compound  symmetry  theory  calculated bandgap [eV]  experiment
CuSbSe  Pbcn  hybrid DFT (HSE06)  0.5  -
SiBO2N  Ima2  GW (G0W0@r²SCAN)  7.4  -
CuSr3O4F  P4/mbm  r²SCAN+U  1.8  -
molybdenum diselenide  P-6m2  hybrid DFT (HSE06)  1.8  MoSe2 (P-6m2): optical gap 1.54 eV (film, 1 layer, room-temperature photoluminescence)
AlY3C  Pm-3m  DFT (r2SCAN)  0.0  -
thallium antimony telluride  P2_1/c  hybrid DFT (HSE06)  0.5  -
HgBa2F6  P-3m1  r²SCAN0  6.4  -
Al2Sc5LuLa8O24  P-1  hybrid DFT (HSE06)  6.0  -